Ge2Bi2S5 (P-3m1) by rVV10 → volume 24 Å³/atom
lutetium lithium gallium sulfide (LuLi₂GaS₄) (I4̄) by r2SCAN+D4 → volume 22 Å³/atom
lanthanum indium aluminum germanide (LaInAlGe₂) (P3m1) by PET-OMat-S (machine-learned potential) → volume 25 Å³/atom
MgZn3Ge2O8 (R-3m) by r2SCAN → volume 10 Å³/atom
gamma-CsI₃Pb (Pnma), -0.8% strain applied along the [100] axis by CHGNet 0.3.0+D3(BJ) (machine-learned potential) → volume 44 Å³/atom; vs measured: unstrained CsI3Pb (Pnma): volume = 44.39 Å³/atom (293 K, diffraction)
iron boride (FeB) (Cmcm) by mBEEF → volume 8 Å³/atom; vs measured: FeB (Pnma): volume = 8.23 Å³/atom (300 K, diffraction)
TaPdCu₄ intermetallic (F4̄3m) by PBEsol → volume 13 Å³/atom
magnesium lutetium nitride (MgLu₃N) (Pm3̄m) by r2SCAN → volume 21 Å³/atom
lead tungsten fluoride (PbWF₆) (R3̄) by PBEsol (remark: doubtful) → volume 18 Å³/atom
Ba2AgAs (Fm-3m) by BEEF-vdW → volume 34 Å³/atom
lithium yttrium rhodium arsenide (LiYRhAs) (F4̄3m) by r2SCAN → volume 16 Å³/atom
scheelite-type O₄VY by OFR2 → volume 12 Å³/atom; vs measured: O4VY (I41/amd): volume = 13.28 Å³/atom (diffraction)
HScSe (P6̄m2) by MS2 → volume 14 Å³/atom
CaHg₂ intermetallic (C2/m) by r2SCAN (remark: doubtful) → volume 25 Å³/atom
MoCu₂Au₂ intermetallic (P3̄m1) by HSE06 → volume 15 Å³/atom
zirconium niobium tungsten phosphide (ZrNb₂WP₄) (Pmm2) by PBEsol → volume 16 Å³/atom
Pt2Se3Te (P3m1), at 0.5 GPa by r2SCAN+rVV10 → volume 22 Å³/atom
Ta3Mo (Fm-3m) by SCAN+rVV10 → volume 17 Å³/atom
MoS₃Sn₂Te₃ (P3m1) by r2SCAN+rVV10 → volume 26 Å³/atom
Al2CTe (I-42d) by r2SCAN+D3(BJ) → volume 18 Å³/atom
ordered Hf₀.₅Ti₀.₅Ni₃ (Cmmm) by HISS → volume 12 Å³/atom
MgHf₂Pt₂ intermetallic (Immm) by PBEsol → volume 18 Å³/atom
MnCo4Al2In (Pmmm) by r2SCAN (remark: doubtful) → volume 12 Å³/atom
praseodymium nickel oxide (PrNiO₃) (R3̄c) by r2SCAN (remark: doubtful: the cells may be in different spin or electronic states, so their differences needn't come from the stated change) → volume 11 Å³/atom; vs measured: PrNiO3 (Pnma): volume = 11.08 Å³/atom (diffraction)